Calculated properties

CsKGeF6 (P3m1)
functional: PET-MAD-S 1.6+D3(BJ) (machine-learned potential)
volume: 16.3 Å³ per atom

tetragonal TiSnPbSrO6 (P4mm)
functional: DFT-PBEsol
volume: 12.8 Å³ per atom

monoclinic PtNi3GeSi3 (Pm)
functional: DFT-PBE
volume: 13.4 Å³ per atom

orthorhombic ordered TiTa0.5Nb0.5Ni2Al4 (Fmm2)
functional: RPBE
volume: 15.0 Å³ per atom

triclinic HgZn3Cd8S2Se10 (P1)
functional: DFT (r2SCAN)
volume: 26.7 Å³ per atom

SnGeSi2O8 (P1)
functional: SevenNet-0 (machine-learned potential)
volume: 16.5 Å³ per atom

cubic ordered CdTe0.75S0.25 (P-43m)
functional: DFT-PBE
volume: 34.0 Å³ per atom

monoclinic ordered Ga0.8Al0.2Sb (Cm)
functional: DFT-PBE
volume: 30.2 Å³ per atom

zircon-type lanthanum orthovanadate
functional: DFT-PBE
volume: 15.5 Å³ per atom
experimental value: LaVO4 (P21/c): volume = 13.90 Å³/atom (293 K, diffraction)

rhombohedral AgAuI2 (R3m)
functional: DFT-PBEsol
volume: 32.9 Å³ per atom

3C-carborundum
functional: DFT-PBEsol
volume: 10.4 Å³ per atom
experimental value: volume = 10.35 Å³/atom (diffraction)

ZnSiN2 (R3m)
functional: PBE+D3(BJ)
volume: 10.5 Å³ per atom